Au2AgCu2Sn2 (space group No. 12) / DFT (r2SCAN) / volume 18 Å³ per atom
TaPt3 (space group No. 59) / hybrid DFT (HSE06) / volume 15 Å³ per atom; vs measured: volume 15.39 Å³/atom (diffraction)
MnPtNi2 (space group No. 123) / DFT (PBEsol) / volume 12 Å³ per atom
Cr2W5 (space group No. 12), (010)-plane biaxial strain: -1.2% / SevenNet-l3i5 (machine-learned potential) / volume 15 Å³ per atom
4H-tin disulfide (space group No. 186), 4 GPa / MACE-MPA-0+D3(BJ) (machine-learned potential) / volume 21 Å³ per atom
Ca2Pb4Se3S3 (space group P2/m) / DFT (PBEsol) / volume 26 Å³ per atom
CuZrP2 (space group No. 129), 3 GPa / DFT (PBEsol) / volume 14 Å³ per atom
CuCr5Se8 (space group No. 216) / DFT (PBEsol) / volume 20 Å³ per atom
La3ZnN (space group No. 123) / SCAN+rVV10 / volume 24 Å³ per atom
TiMo2Si3Ge3 (space group C2), -1.2% uniaxial strain along [010] / DFT (r2SCAN) / volume 14 Å³ per atom
LuZrNO2 (space group I212121), at 8 GPa / hybrid DFT (HSE06) / volume 13 Å³ per atom
AuSnBi (space group P3m1) / MACE-MPA-0 (machine-learned potential) / volume 27 Å³ per atom
RhCu2 (space group Cmcm) / DFT (PBEsol) / volume 12 Å³ per atom
Ta2CrGe3C6 (space group P3m1) / DFT (PBEsol) / volume 12 Å³ per atom
ordered Cs2Na0.5Li0.5BP2 (space group No. 8) / DFT (PBEsol) / volume 30 Å³ per atom
ordered Ba0.5Sr0.5Sc2O4 (space group No. 162) / hybrid DFT (HSE06) / volume 17 Å³ per atom